Simulation summary

crystal; symmetry; system; method; remark; calculated band gap E_g [eV]; experiment
TiNH; F-43m; +3% shear strain between [001] and [110]; HSE03; -; 1.11; -
polar orthorhombic hafnia; Pca21; -; PBEsol0; -; 6.83; HfO2 (phase not stated): band gap 5.5 eV (approximate)
orthorhombic AlIn2Pd9; Immm; +0.8% (001) biaxial strain; HSE06 hybrid DFT; -; 0.00; -
YScO3; R3c; -; DFT-LDA; -; 4.44; YScO3 (phase not stated): band gap 5.8 eV (film, co-sputtered on Ge)
RbLiBr2; Immm; -0.75% uniaxial strain along [100]; DD-r2SCANH; -; 7.31; -
cubic BaSiF6 (barium fluorosilicate); Fm-3m; -; r2SCAN meta-GGA; -; 7.77; -
tetragonal Al2CuNiPt2Ti2; P-4m2; -2% [001] uniaxial strain; HSEsol; -; 0.00; -
Zr3Hf2NbN6; P3m1; -; HSEsol; -; 0.00; -
tetragonal AgNiTi; I4mm; -; r2SCAN+SOC; -; 0.00; -
Cu3Au-type CrPt3; -; -; HSEsol; -; 0.00; -
trigonal AsB4P2Sb; P3m1; -; r2SCANh; -; 0.76; -
hexagonal Hf5S6Ti; P-62m; -1% (0001) biaxial strain; r2SCAN-L; -; 0.00; -
tetragonal Mo5Ta3; P4mm; -; HSEsol+SOC; -; 0.00; -
rhombohedral KNbCl6 (potassium hexachloroniobate(V)); R-3; at 8 GPa; WC; -; 1.85; -
orthorhombic BeBr3Rb; Cmc21; -; DFT (PBEsol); -; 4.32; -
tetragonal GaN2Y; P-4m2; uniaxial [100] strain of +1%, laterally clamped; CAM-B3LYP; -; 4.56; -
triclinic CdMg5S2Se4; P1; -; HISS+SOC; -; 3.79; -
monoclinic Rh10ScZr; C2/m; -2.25% [100] uniaxial strain; r2SCAN+SOC; -; 0.00; -
CdBeZn2S4; P3m1; on the lattice of MgBeZn2S4; TM; -; 2.11; -
L12 zirconium trialuminide; Pm-3m; -; DFT-LDA; -; 0.00; ZrAl3 (tetragonal, I4/mmm): band gap 0 eV (a metal, no gap)
tetragonal Al2GaInP4; P-42m; uniaxial [001] strain of +2.4%, laterally clamped; DFT-LDA; -; 1.26; -
bulk Janus 3R-MoSSe; -; -; GFN1-xTB (tight binding); doubtful: it relaxed to a cell whose proportions differ from the given one's by over 8%; 1.04; MoSSe (P3m1): band gap 1.96 eV (film, 1 layer, 13 K, scanning tunnelling spectroscopy)
ScHfNO2; I212121; -; HSE06 hybrid DFT; -; 3.55; -
orthorhombic ordered AlP0.75As0.25; Amm2; under biaxial strain of -4.5% in the (010) plane, other dimensions fixed; DFT-LDA; -; 0.75; -